DFT results

r2SCAN gives a (110) film of MgZrZn2 (about 9 Å thick) a work function of 3.9 eV.
HSE06 gives $\mathrm{Zr_{Ti}}$ (site 2 of 3) in TiTaO$_{4}$ (Cmm2, no. 35) (1 out of 6) (remark: doubtful: it includes the strain energy of another functional's geometry) a substitution energy of 0.1 eV.
r2SCAN gives P substituting for N (site 1 of 6) in Hf3Zr2TaN6 (P3m1) (4.17% P) a density of states within about 0.4 eV of the Fermi level of 0.279 states/eV per atom.
Experimentally, InSe (P-6m2) has a band gap of 1.31 eV (4 K, near-band-edge photoluminescence peak). HSE12 gives ε-indium(II) selenide a calculated widest gap near the Fermi level of 1.414 eV and a calculated gap between filled and empty levels of 1.414 eV.
PBEsol predicts that a (311) slab of dimagnesium silicide (Mg$_{2}$Si) (Fm$\bar{3}$m, no. 225) (5.7 Å thin film) has a surface energy of 1.3 J/m².
HSE12s predicts that a (100) slab of FeIr$_{2}$ (C2/m, no. 12) (4.7 Å thin film) (remark: not the ground state) has a calculated band gap of 0.0 eV.
optB88-vdW predicts that $\mathrm{H_{i}}$ (q = 0) in KScSe$_{2}$ (R$\bar{3}$m, no. 166) (pure-element reservoirs, 28-atom supercell) (remark: doubtful: it includes the strain energy of another functional's geometry) has a defect formation energy of 1.7 eV.
PBEsol gives a (100) slab of MnFeAl (P4/nmm, no. 129) (7.0 Å thin film) a density of states within about 0.2 eV of the Fermi level of 0.848 states/eV per atom, a spin polarisation near the Fermi level of 2.03 % and a largest spin moment on one atom of 3.179 μB.
BEEF-vdW gives FeRu$_{3}$Co$_{2}$Ni$_{2}$ (Fmm2, no. 42) (remark: doubtful: it includes the strain energy of another functional's geometry) an energy of formation of 0.2 eV per atom.
r2SCAN gives K2RuCl4Br2 (I4/mmm) a density of states within about 0.2 eV of the Fermi level of 0.446 states/eV per atom, a spin polarisation near the Fermi level of -100 % and a largest spin moment on one atom of 1.428 μB.
r2SCAN+D3(BJ) predicts that P substituting for N (site 1 of 3) in Zr7C2N5 (P-1) (1 in 10) has a density of states within about 0.4 eV of the Fermi level of 0.295 states/eV per atom.
PBEsol predicts that a (110) slab of neptunium diantimonide (NpSb$_{2}$) (Cmce, no. 64) (4.3 Å thin film) has a net moment of 1.3 μB per atom.